Calculated properties

Formula	Symmetry	System	Functional	Volume [Å³ per atom]	lab value
monoclinic Ir2Al9	P21/c	-	PET-OMat-S (machine-learned potential)	16.5	volume = 16.23 Å³/atom (diffraction)
trigonal Ga2NAs	P3m1	(0001) plane strained biaxially by +1.2%	r2SCAN	17.0	-